formula & space group & system & functional & remark & calculated energy gap [eV] & observed \\
\hline
ordered Cd$_{0.5}$Zn$_{0.5}$S & P-4m2 & - & HSE06 hybrid DFT & - & 2.58 & - \\
AsK$_{3}$Se$_{4}$ & Pnma & - & HSE06 hybrid DFT & - & 2.24 & - \\
BrOTb & R-3m & - & HSE06 hybrid DFT & 4f levels left out & 3.60 & - \\
AsAu$_{5}$Pd$_{6}$ & P4mm & - & r2SCAN meta-GGA & - & 0.00 & - \\
YAlTeO6 & P-31c & - & HSE06 hybrid DFT & - & 5.64 & - \\
BiLiS$_{2}$ & R-3m & - & HSE06 hybrid DFT & - & 1.99 & - \\
β-CO$_{3}$Rb$_{2}$ & - & - & G0W0 with spin-orbit coupling & - & 6.67 & - \\
ordered AgGaSe$_{0.5}$S$_{1.5}$ & C2 & - & DD-RSH-CAM with spin-orbit coupling & - & 2.55 & - \\
Bi$_{4}$Fe$_{3}$MnO$_{12}$ & P1 & - & r2SCAN meta-GGA & - & 0.83 & - \\
Sn3Te2Se & P-3m1 & - & HSE06 with spin-orbit coupling & - & 0.10 & - \\
ordered MgTe$_{0.75}$S$_{0.25}$ & I-42m & - & HSE06 hybrid DFT & - & 3.07 & - \\
ordered Mg$_{0.25}$Cd$_{0.75}$Se & P-43m & - & HSEsol & - & 1.93 & - \\
GeNb2O6 & Pnma & - & HSE06 hybrid DFT & - & 2.61 & - \\
Fe8RuSe15 & R3 & - & r2SCAN meta-GGA & - & 0.51 & - \\
chalcopyrite As$_{2}$BeGe & - & - & DD-r2SCANH with spin-orbit coupling & - & 1.19 & - \\
alpha-Hf & - & - & HSE06 hybrid DFT & - & 0.00 & band gap 0 eV (a metal, no gap) \\
pyrochlore Cd$_{2}$Nb$_{2}$O$_{7}$ & - & - & DD-r2SCANH with spin-orbit coupling & - & 3.94 & - \\
Ba$_{3}$GeO$_{5}$ & P4/ncc & - & DD-r2SCANH with spin-orbit coupling & - & 5.96 & - \\
Bi$_{3}$O$_{2}$S$_{3}$ & I4/mmm & - & r2SCAN+D4 & - & 0.57 & - \\
InLa$_{2}$O$_{2}$ & Cmcm & no spin & r2SCAN meta-GGA & - & 0.00 & - \\
Ga$_{2}$O$_{6}$Sr$_{3}$ & P2$_{1}$ & - & HSE06 hybrid DFT & - & 4.12 & - \\
Mg15SnNb32O96 & C2 & - & HSE06 hybrid DFT & - & 2.10 & - \\
BMnO$_{3}$ & C2/c & - & HSE06 hybrid DFT & - & 2.58 & - \\
InAlO3 & P63/mmc & - & evGW0 & - & 5.01 & - \\
LaAlTeO6 & P-31c & - & HSE06 hybrid DFT & - & 5.78 & - \\
CaLa4Si3O13 & P63 & - & DD-r2SCANH with spin-orbit coupling & - & 7.86 & - \\
perovskite KZnF₃ & #221 & - & HSE06 hybrid DFT & - & 6.36 & - \\
Na$_{2}$O$_{7}$Sn$_{3}$ & Pnma & - & r2SCAN meta-GGA & - & 2.61 & - \\
Ca$_{7}$CdHf$_{12}$O$_{32}$ & Cm & - & HSE06 hybrid DFT & - & 5.81 & - \\
tetragonal AgTe$_{2}$Tm & - & - & HSE06 hybrid DFT & 4f levels left out & 1.40 & - \\
Cu$_{2}$LuSi$_{2}$ & I4/mmm & - & r2SCAN meta-GGA & - & 0.00 & band gap 0 eV (a metal, no gap) \\
Mn2TiO6 & P-31m & - & HSE06 hybrid DFT & - & 2.97 & - \\